Simulation summary

compound  space group  case  method  remark  result  experiment
MgZnPb6S6Se2  Imm2  -  HSE06 hybrid DFT  doubtful: the cell and its end members may not have kept one structure  energy of mixing from MgPb3S3Se and ZnPb3S3Se in the Amm2 structure 0.352 meV/atom  -
La₂Sc₂In₂O  I4/mmm  Hᵢ⁰, 35-atom supercell, referenced to the pure elements  DFT (PBEsol)  -  defect formation energy -0.91 eV  -
(100) SrCd₂Ge₂ surface  I4/mmm  4.5-Å-thick slab  rev-vdW-DF2  -  density of states within about 0.2 eV of the Fermi level 0.398 states/eV per atom  -
Mg₃Y₃IrZn₂  P6̄2m  -  r²SCAN+SOC  -  calculated band gap 0.00 eV  -
Be₂SSe  I4̄2d  Sb_S, 1 of 8 replaced  DFT (PBEsol)  doubtful  net spin moment of the cell 0.330 μB; largest spin moment on one atom 0.085 μB  -
Ge2Si3C3  Pm  N substituting for C (site 1 of 3), 1 in 12  DFT-LDA  doubtful: it includes the strain energy of another functional's geometry  substitution energy -0.41 eV  -
V2AlC  R3m  (11-20) surface, 4.3 Å film  DFT (PBEsol)  -  density of states within about 0.2 eV of the Fermi level 0.486 states/eV per atom  -
SrFeN₂  Cmce  -  DFT-LDA  -  density of states within about 0.4 eV of the Fermi level 0.629 states/eV per atom  -
Zr2GaC  R3m  -  r2SCAN meta-GGA  -  density of states within about 0.4 eV of the Fermi level 0.375 states/eV per atom  -
Ti₃SiO  Cmcm  -  BEEF-vdW  -  density of states within about 0.2 eV of the Fermi level 0.454 states/eV per atom  -
Hf₂ZrSnSe₈  P2/m  Liᵢ⁰, 24-atom supercell  HSE06+D3(BJ)  -  density of states within about 0.4 eV of the Fermi level 0.142 states/eV per atom  -
HfTa₂Pt₂S₁₀  P1̄  Cl_S (next to 1 Hf and 2 Ta), 1 of 20 replaced  HSE06+D3(BJ)  doubtful: the cell isn't fully relaxed  density of states within about 0.4 eV of the Fermi level 0.129 states/eV per atom  -
V₅MnFe₄  P4/mmm  -  DFT (PBEsol)  -  density of states within about 0.2 eV of the Fermi level 1.192 states/eV per atom; spin polarisation near the Fermi level 57.01 %; shear modulus (Hill average) 76.10 GPa; Young's modulus (Hill average) 206.6 GPa; elastic constant C11 341.0 GPa; elastic constant C12 189.1 GPa  -
PdPt₂NiGe₂  P3m1  Cu_Pt (next to 4 Ge, 3 Pd and 3 Pt), 1 of 12 replaced  HSE06 hybrid DFT  -  substitution energy 1.19 eV  -
Pd5Sn  C2/m  (100) surface, 16.5 Å film  PET-OMat-S (machine-learned potential)  -  surface energy 1.39 J/m2  -
Ba₂MgAu₆Al  -  (112̄0) surface slab, film thickness ~10 Å, plane indexed on the ordered lattice, Cu replacing the outermost Au atoms  HSE06 hybrid DFT  -  work function 3.70 eV  -
ZrSe2Br2  P-1  -  SCAN+rVV10  -  calculated band gap 1.51 eV  -
Pd4AgO8  C2/m  N substituting for O (site 2 of 3), 1 in 16  r2SCAN meta-GGA  -  mean distance from the doped site to its 3 nearest neighbours 2.009 Å; change in volume per atom 10.45 %  -
Ir₄CuAl₃  Fmmm  -  HSE06 hybrid DFT  -  calculated band gap 0.00 eV  -
Pt2Co2SiGe  P4mm  Ni substituting for Co, 25% Ni  r2SCAN meta-GGA  -  lattice constant a 3.596 Å; lattice constant c 6.051 Å; mean distance from the doped site to its 12 nearest neighbours 2.567 Å; change in volume per atom -0.972 %  -
PdAu₂In  I4̄m2  -  PET-OMAD-S (machine-learned potential)  -  shear modulus (Hill average) 27.87 GPa; Young's modulus (Hill average) 78.64 GPa; elastic constant C11 169.8 GPa; elastic constant C12 135.9 GPa; elastic constant C13 134.1 GPa; elastic constant C33 171.4 GPa  -
RuSn₂  I4/mcm  Bi_Ru, x_Bi = 12.5%  r2SCAN meta-GGA  -  lattice constant a 6.502 Å; lattice constant c 5.888 Å; mean distance from the doped site to its 10 nearest neighbours 3.039 Å; change in volume per atom 5.677 %  -
YScSi  I4/mmm  (100) surface, 4.2 Å film  r²SCAN+D3(BJ)  -  surface energy 1.43 J/m2  -
(101) scheelite lanthanum niobate surface  -  9.7-Å-thick slab  HSE12s  -  calculated smallest direct gap 5.613 eV  LaNbO4 (C2/c): optical gap 4.35 eV (from a fit that allows for excitons, at an unstated temperature, by diffuse reflectance, on a powder)